First-principles data

Q: What does DFT-r2SCAN give for Li3CrP2O8 (C2/m)?
A: The computed k-mesh bandgap (can be wider than the actual bandgap, values under 0.1 eV given as 0) is 2.33 eV.

Q: What does DFT-PBEsol give for Mg2ZnO3 (Pmmm) (remark: without LO-TO splitting)?
A: The highest optical phonon frequency at Γ is 604 cm⁻¹.

Q: What does DFT (LDA) give for Zn2ScAl3O8 (No. 8)?
A: The electron band mass is 0.33 m_e.

Q: What does PW91 give for CdZnTe2 (No. 115) (-3% (001) biaxial strain)?
A: The computed minimum vertical band gap is 0.730 eV.

Task: estimate the MACE-MPA-0 (machine-learned potential) result for In2Al2As2SbP (No. 1) (P1-type order, 56% pairs of dissimilar atoms).
Answer: ΔHf -0.29 eV atom⁻¹

Task: estimate the PET-OMat-S (machine-learned potential) result for Sn2CGe (No. 156) (remark: without LO-TO splitting).
Answer: highest optical phonon frequency at Γ 482 cm⁻¹

Task: estimate the DFT-PBEsol result for Ta3NbO10 (Pmm2) (+1% biaxial strain in the (100) plane).
Answer: electron band mass 0.55 m_e

In experiments on unstrained K2PdC2 (P-3m1), c = 5.294 Å (4 K, neutron powder diffraction).
Q: What does DFT-PBEsol give for K2PdC2 (P-3m1) (-0.75% biaxial strain in the (10-10) plane)?
A: The c is 5.185 angstrom, the crystal density is 2.978 g cm⁻³, the mean nearest-neighbour distance is 2.088 angstrom, the shortest center-to-vertex distance in the C coordination polyhedron is 1.269 angstrom, the longest C bond length in the first coordination shell is 1.269 angstrom and the out-of-plane strain normal to (10-10) is 0.671 %.

Task: estimate the MACE-MPA-0 (machine-learned potential) result for Sn4S2SeTe (No. 12).
Answer: ΔHf -0.37 eV atom⁻¹

Q: What does MACE-MPA-0 (machine-learned potential) give for VW (No. 65) (-1% (001) biaxial strain)?
A: The atomic volume is 14.8 A^3/atom.

Q: What does SevenNet-0 (machine-learned potential) give for InTe (Fm-3m) (remark: without LO-TO splitting)?
A: The highest optical phonon frequency at Γ is 51 cm⁻¹.

Task: estimate the PET-OMAD-S+D3(BJ) (machine-learned potential) result for SnGeSb4Te8 (Cm) (-1.5% biaxial strain in the (100) plane).
Answer: atomic volume 28.6 A^3/atom

Q: What does DFT (LDA) give for CdZn3Se2Te2 (No. 6) (1.5 GPa)?
A: The electron band mass is 0.08 m_e.

Q: What does DFT-r2SCAN give for BaIn2P2 (No. 194)?
A: The computed minimum vertical band gap is 0.429 eV.

Task: estimate the SevenNet-0+D3(BJ) (machine-learned potential) result for Hf2ZrTiO8 (No. 6).
Answer: atomic volume 11.3 A^3/atom

When unstrained AgCl (Fm-3m) is measured, the volume is 21.33 Å³/atom (diffraction).
Task: estimate the MACE-MPA-0+D3(BJ) (machine-learned potential) result for B1 silver chloride (ε_[110] = -0.75%, uniaxial).
Answer: atomic volume 21.1 A^3/atom

Task: estimate the DFT-PBEsol result for MgZn4O5 (No. 160) (+3% (0001) biaxial strain).
Answer: atomic volume 12.2 A^3/atom

Q: What does PBE+D3(BJ) give for ScNbSe4 (No. 187) (+2.4% (0001) biaxial strain)?
A: The out-of-plane strain normal to (0001) is -2.719 %.

Task: estimate the DFT-PBE result for SnSiGe2 (P3m1) (+3% biaxial strain in the (0001) plane).
Answer: electronic DOS g(EF) 0.076 states/eV per atom, energy relative to the unstrained structure 18.57 meV per atom and average in-plane normal stress (+ tensile, − compressive) 3.606 GPa

Task: estimate the DFT-PBEsol result for LuInGa2O6 (No. 146) (+0.8% (0001) biaxial strain).
Answer: computed minimum vertical band gap 2.566 eV

Task: estimate the DFT-PBE result for SnSiO4 (No. 65) (-3% (001) biaxial strain).
Answer: minimum optical phonon frequency ω_min at the Γ point (imaginary modes negative) 123.9 cm⁻¹ and mean electronic dielectric constant ε∞ 4.091

Task: estimate the DFT-PBE result for MnPd3Ge2 (No. 62).
Answer: atomic volume 15.2 A^3/atom

Experimentally, unstrained Ta2O5 (phase not stated) has a band gap of 4.0 eV.
Q: What does HSE06@PBE give for tantalum pentoxide (No. 65) (-1% (100) biaxial strain)?
A: The computed band gap Eg is 3.97 eV.

Task: estimate the EAM (force field) result for Fe2Co2PdNi3 (No. 25) (+1.5% shear, axes [100] and [010]).
Answer: energy relative to the unstrained structure 0.780 meV per atom and shear stress 1.419 GPa